Computed values

When a HgTl2SnI4(010) slab in No. 12 (9.3 Å film) is calculated with HSE12s, the conduction band minimum below the vacuum level is 3.15 eV.
We ran DFT (PBEsol) on a Mn5Rh(10-10) slab in No. 189 (3.8 Å film) (remark: doubtful) and found that its mean NN distance is 2.473 Å and its minimum interatomic distance is 2.448 Å.
When Ag2PO4 in Fddd is calculated with HSEsol, the calculated band-gap energy is 0.00 eV.
When P substituting for N in H4MnAs3NS6 in R3 (1 in 4) is calculated with r2SCAN+rVV10, the calculated largest spacing between adjacent energy levels near the Fermi level is 1.914 eV and the calculated HOMO-LUMO gap is 1.914 eV. When undoped H4MnAs3NS6 (R3) is measured, the band gap is 2.08 eV (optical absorption edge).
We ran DFT (r2SCAN) on a NiAuSn6(10-10) slab in No. 148 (5.5 Å film) and found that its mean NN distance is 2.661 Å, its z_max − z_min of the slab's atomic positions is 4.788 Å and its minimum interatomic distance is 2.531 Å.
We ran r2SCAN+SOC on a Cs2TcBr4I2(100) slab in No. 139 (15.5 Å film) (remark: doubtful: it includes the strain energy of another functional's geometry) and found that its E_surf is 0.12 J/m^2.
We ran DFT (r2SCAN) on RuCo4Cu4 in No. 139 and found that its enthalpy of formation is 0.17 eV/atom.
We ran DFT (PBEsol) on Y3RuGa3Ge2 in No. 189 and found that its DOS near EF (about ±0.2 eV) is 0.371 states/eV per atom, its Voigt–Reuss–Hill shear modulus is 62.02 GPa, its Hill Young's modulus EH is 153.8 GPa, its elastic stiffness constant C11 is 155.9 GPa, its elastic stiffness constant C12 is 49.92 GPa and its elastic stiffness constant C13 is 75.59 GPa.
When a TlMnAsI6(11-20) slab in No. 149 (11.0 Å film) is calculated with GAM, the conduction band minimum below the vacuum level is 4.01 eV.
We ran DFT (r2SCAN) on a Mn2Ga2Sn(10-10) slab in No. 164 (7.5 Å film) and found that its magnetic moment is 1.41 μB per atom.
We ran DFT (r2SCAN) on Se substituting for Br in Sn3Br2I4 in P-3m1 (12.5% Se) (remark: doubtful: the moment doesn't fit the electron count, so bands are partly filled on this k-mesh) and found that its total spin magnetic moment of the cell is 0.602 μ_B and its highest spin moment of any atom is 0.149 μ_B.
We ran DFT (PBEsol) on a Ti2RuNiGe2(100) slab in No. 31 (11.4 Å film) and found that its DOS near EF (about ±0.2 eV) is 0.874 states/eV per atom.